DFT results

Within LDA, PbSiC2 (P3m1) is found to have a formation enthalpy of 0.81 eV/atom.
ordered Mg0.5Zn0.5O (R-3m) was studied in LDA, where its formation enthalpy equals -2.56 eV/atom.
Within r²SCAN+rVV10, TaInCa2O6 (P4/mmm) is found to have a formation enthalpy of -2.81 eV/atom.
Within PBE+D3(BJ), PbHgI4 (R-3m) is found to have a formation enthalpy of -0.73 eV/atom.
Within vdW-DF, MgSnGe2N4 (Cm) (remark: doubtful: it includes the strain energy of another functional's geometry) is found to have a formation enthalpy of -0.05 eV/atom.
Within revTPSS, WMoO6 (P4mm) is found to have a formation enthalpy of -1.89 eV/atom.
As measured, NaHSeO4 (phase not stated) has a formation enthalpy of -821.4 kJ/mol, or -1.2162 eV/atom (298 K). Within SCAN, sodium biselenate (NaHSeO4) (P21/c) (remark: doubtful: it includes the strain energy of another functional's geometry) is found to have a formation enthalpy of -1.20 eV/atom.
Within PBEsol, potassium tetrafluorogallate (KGaF4) (I-4m2) is found to have a formation enthalpy of -2.61 eV/atom.
Within SCAN, ordered W0.5Mo0.5 (R-3m) (remark: doubtful: it includes the strain energy of another functional's geometry) is found to have a formation enthalpy of 0.45 eV/atom.
When CaAg (Cmcm) is measured, the formation enthalpy is -56 kJ/mol (by solution calorimetry). Within revTPSS, CaAg (Cmcm) (remark: doubtful: it includes the strain energy of another functional's geometry) is found to have a formation enthalpy of -0.23 eV/atom.
Within PW91, Ru3W4Ta (P4/mmm) is found to have a formation enthalpy of 0.07 eV/atom.
GeBi2S2Te2 (R3m) was studied in PET-OMat-S (machine-learned potential) (remark: doubtful: it includes the strain energy of another functional's geometry), where its formation enthalpy equals 0.05 eV/atom.
NbWSe4 (P-6m2) was studied in PBE+D3(BJ), where its formation enthalpy equals -0.70 eV/atom.
Experimentally, CdI2 (phase not stated) has a formation enthalpy of -203 kJ/mol, or -0.701 eV/atom (298 K). 6H-cadmium diiodide (P3m1) was studied in r²SCAN+D4 (remark: doubtful: it includes the strain energy of another functional's geometry), where its formation enthalpy equals -0.94 eV/atom.
Within PBE, CdPbTe2 (C2/m) is found to have a formation enthalpy of -0.33 eV/atom.
Within r2SCAN, ordered W0.5Mo0.5Se3 (P4mm) is found to have a formation enthalpy of 0.08 eV/atom.
Within PW91, Al2FeLa3O9 (P4/mmm) (remark: doubtful: it includes the strain energy of another functional's geometry) is found to have a formation enthalpy of -2.99 eV/atom.
Within r2SCAN, RuTiSr2O6 (I4/m) (remark: doubtful: it includes the strain energy of another functional's geometry) is found to have a formation enthalpy of -2.76 eV/atom.
Sn2LaKO6 (P4/mmm) (starting from the monoclinic Cm structure) was studied in PBEsol, where its formation enthalpy equals -2.20 eV/atom.
Within MACE-MPA-0 (machine-learned potential), indium(III) borate (InBO3) (Pmmn) is found to have a formation enthalpy of -2.06 eV/atom.
ordered InSe0.5S0.5 (P-6m2) was studied in PBE+D4, where its formation enthalpy equals -0.53 eV/atom.
Within PBE, ZnCdHgTe3 (P3m1) is found to have a formation enthalpy of -0.34 eV/atom.
CuHf (Pm-3m) was studied in PBEsol, where its formation enthalpy equals -0.10 eV/atom.
ZnCoO2 (Cm) was studied in PBEsol, where its formation enthalpy equals -1.05 eV/atom.
Within PET-OMat-S (machine-learned potential), Zr2VCN2 (Immm) is found to have a formation enthalpy of -1.23 eV/atom.
Within PBE, MgSnO2 (R3m) is found to have a formation enthalpy of -1.73 eV/atom.
Within r2SCAN, Al2YLaO6 (P4/mmm) is found to have a formation enthalpy of -3.63 eV/atom.
Pb3Ge7 (R3m) was studied in rev-vdW-DF2, where its formation enthalpy equals 0.20 eV/atom.
Within PBEsol, NiRh5Co10 (Pm) is found to have a formation enthalpy of 0.04 eV/atom.
SnCdO2 (Imma) was studied in SevenNet-0+D3(BJ) (machine-learned potential), where its formation enthalpy equals -1.16 eV/atom.
Y2Sc2AlN5 (C2/m) was studied in SCAN (remark: doubtful: it includes the strain energy of another functional's geometry), where its formation enthalpy equals -1.83 eV/atom.
Sn2GeSe3 (P-3m1) was studied in PET-MAD-S 1.6 (machine-learned potential), where its formation enthalpy equals -0.31 eV/atom.